Computed values

Calculations on BaKB5O9 in P21/c, no. 14 with r²SCAN+D3 yield a lattice constant a of 6.673 Å, a lattice constant b of 14.421 Å, a c of 8.390 Å and a β of 104.53 °. With vdW-DF-cx, we obtain for the iron bromide FeBr2 in P-3m1, no. 164 a lattice constant a of 3.643 Å and a c of 6.202 Å. Measurements on it find a = 3.74, c = 6.171 Å (hexagonal). With MS2, we obtain for the lanthanum nickel carbide LaNiC2 in Amm2, no. 38 a lattice constant a of 3.976 Å, a lattice constant b of 4.493 Å and a c of 6.133 Å. As measured, LaNiC2 (Amm2) has a = 3.96, b = 4.564, c = 6.203 Å (orthorhombic Amm2, powder XRD, on the paper's own axes). With r²SCANh, we obtain for chalcocyanite (CuSO4) a lattice constant a of 8.380 Å, a lattice constant b of 6.661 Å and a c of 4.846 Å. In experiments on it, a = 8.396, b = 6.676, c = 4.827 Å (100 K, diffraction, on the paper's own axes). With BEEF-vdW, we obtain for rhombohedral Ni3S2 a lattice constant a of 5.771 Å and a c of 7.172 Å. Experimentally, Ni3S2 (R32) has a = 5.746, c = 7.134 Å (heazelwoodite, rhombohedral). With PBE0, we obtain for AlB2-type UB2 a lattice constant a of 3.105 Å and a c of 4.007 Å. In the lab, it shows a = 3.136, c = 3.988 Å (AlB2 type). With vdW-DF-cx, we obtain for L12 Rh3Zr a lattice constant a of 3.912 Å. In experiments on it, a = 3.927 Å. With optB88-vdW, we obtain for Cu2CaBa2Tl2O8 in I4/mmm, no. 139 a lattice constant a of 3.866 Å and a c of 30.013 Å. Measurements on it find a = 3.85, c = 29.31 Å (2212). Calculations on rock-salt ThC in Fm-3m with HSE06+D3 yield a lattice constant a of 5.293 Å. In the lab, it shows a = 5.346 Å (fcc). With r²SCAN0, we obtain for L12 Rh3Th a lattice constant a of 4.077 Å. In the lab, it shows a = 4.146 Å (diffraction). With vdW-DF3-opt2, we obtain for Ba3MgTa2O9 in P-3m1 a lattice constant a of 5.776 Å and a c of 7.098 Å. As measured, Ba3MgTa2O9 (P-3m1) has a = 5.774, c = 7.095 Å (hexagonal perovskite, ceramic, 298 K). Calculations on TaCl5 in C2/m with r²SCANh yield a lattice constant a of 18.939 Å, a lattice constant b of 18.126 Å, a c of 6.038 Å and a β of 90.62 °. With DFT-PBE, we obtain for the cerium silicide CeSi in Pnma, no. 62 a lattice constant a of 8.182 Å, a lattice constant b of 3.893 Å and a c of 5.858 Å. When it is measured, a = 8.301, b = 3.966, c = 5.965 Å (295 K, neutron powder diffraction, on the paper's own axes). Calculations on Ca4Al6WO16 in I-43m with SCAN yield a lattice constant a of 9.342 Å. As measured, it has a = 9.29 Å (diffraction). Calculations on monoclinic GaTlSe2 in C2/c, no. 15 with r²SCAN+D3 (remark: D3 may have made this false) yield a lattice constant a of 10.814 Å, a lattice constant b of 10.804 Å, a c of 15.862 Å and a β of 100.42 °. Experiment gives it a = 10.772, b = 10.771, c = 15.636 Å (monoclinic layered, literature crystal structure, on the paper's own axes). Calculations on Al with r²SCAN+rVV10 yield a lattice constant a of 3.988 Å. Measurements on it find a = 4.05 Å (fcc, 298 K, X-ray diffraction).